compound, space group, case, method, result, measured
InBr3, -, sheet, WC, calculated minimum direct energy gap 3.019 eV, -
rhombohedral YIn5AlN7, "R3m, no. 160", -, GW (G0W0 from PBEsol), calculated minimum direct energy gap 1.191 eV, -
monoclinic Ga2In3N5, "C2/m, no. 12", -, GW (G0W0 from PBE), calculated minimum direct energy gap 1.595 eV, -
orthorhombic inverse perovskite Sr3SiO, -, -, PBEsol0, calculated minimum direct energy gap 1.336 eV, "band gap = 0.84 eV (powder, diffuse reflectance)"
Ge2H6O2S, Cmcm, -0.75% uniaxial strain along [010], evGW0@r2SCAN, calculated minimum direct energy gap 5.708 eV, -
monoclinic barium bismuthate, "C2/m, no. 12", "+3% [001] uniaxial strain, lateral dimensions fixed", r²SCAN, calculated minimum direct energy gap 1.213 eV, -
tetragonal RbMgCuTe2, "I-4m2, no. 119", uniaxially strained by +3% along [110], LDA, calculated minimum direct energy gap 1.288 eV, -
zincblende SiGe, "F-43m, no. 216", uniaxially strained by +1% along [001], GFN1-xTB (tight binding), calculated minimum direct energy gap 1.848 eV, -
orthorhombic C8H10, "Pbca, no. 61", ε_biax = -3% in the (100) plane, rVV10, calculated minimum direct energy gap 5.446 eV, -
Ga2Al2AsSb3, C2, -, HSEsol, calculated minimum direct energy gap 1.276 eV, -
rhombohedral Pb4STe3, "R-3m, no. 166", ε_biax = -3% in the (0001) plane, GW (G0W0 from r2SCAN), calculated minimum direct energy gap 0.723 eV, -
hexagonal CHI3, "P6_3, no. 173", 3 GPa, HSE06+D3, calculated minimum direct energy gap 3.034 eV; direction-averaged hole mass mh (harmonic mean) 0.592 m_e, -
MgCdSe2, Amm2, +0.5% biaxial strain in the (100) plane, LDA, calculated minimum direct energy gap 1.139 eV, -
Cd6TiO8, Fm-3m, at 4 GPa, HSE06, calculated minimum direct energy gap 1.730 eV; direction-averaged hole mass mh (harmonic mean) 0.819 m_e, -
monoclinic Bi2Si2O7, "C2/m, no. 12", -, evGW0@r2SCAN, calculated minimum direct energy gap 4.071 eV, -
CdHg2Zn2S5, R3m, -, HSE06, calculated minimum direct energy gap 1.436 eV, -